Computed values

Within DFT (r2SCAN), tetragonal Ti2CN (space group P4/nmm) is found to have a rigidity modulus of 212 GPa and a Young's modulus (Y) of 508 GPa. Experiment gives Ti2CN (alloy, Fm-3m) a Young's modulus of 430 GPa (sound velocity).